First-principles data

Calculations on Pt5CuGa2 [I4/mmm, #139] (spin polarization neglected) with DFT-r2SCAN yield an atomic volume of 14.5 A^3/atom.

Calculations on Ti3Ag2 [I4/mmm] with DFT-r2SCAN yield a formation energy per atom of -0.01 eV/atom.

With r2SCAN+U+rVV10, we obtain for Na3GdMn2O6 [P-1, #2] a maximum local magnetic moment of 6.82 μB, a magnetization of 0.00 T and a lowest energy among non-FM spin configurations, referenced to FM of -25 meV per magnetic atom.

With r2SCAN+rVV10, we obtain for Mg2CrI6 [C2/m] a maximum local magnetic moment of 3.71 μB, a magnetization of 0.00 T and a lowest energy among non-FM spin configurations, referenced to FM of -11 meV per magnetic atom.

Calculations on CsCeNb2O7 [P4/mmm, #123] with DFT-r2SCAN yield a calculated energy gap of 0.09 eV.

Calculations on Fe3V3Mo2O18 [P21/m, #11] with r2SCAN+U yield an atomic volume of 18.9 A^3/atom.

With r2SCAN+U, we obtain for MnO(OH) [P212121, #19] a crystallographic density Dx of 4.41 g/cm³ and an energy above the lowest-energy combination of other phases of 27 meV per atom. When MnO(OH) (phase not stated) is measured, the density is 4.3 g/cm³.

With r2SCAN+rVV10, we obtain for K2Te7 [R-3] a shear modulus of 10 GPa and a Young's modulus of elasticity of 26 GPa.

With DFT-HSE06, we obtain for MgZn2P2 [P42/nmc, #137] a calculated energy gap of 1.76 eV.

With r2SCAN+rVV10, we obtain for MnSbSe2Br [Pnma, #62] an atomic volume of 25.1 A^3/atom. Experiment gives MnSbSe2Br (Pnma) a volume of 25.57 Å³/atom (diffraction).

With DFT-r2SCAN, we obtain for LiLaGe [P-62m, #189] a crystallographic density Dx of 5.05 g/cm³, an energy above the lowest-energy combination of other phases of -61 meV per atom, a cohesive energy (E_coh) of 3.91 eV/atom and a density of states at the Fermi level of 0.02 per eV per atom.

With DFT-PBE, we obtain for SmVO3 [Pnma] a formation energy per atom of -2.87 eV/atom.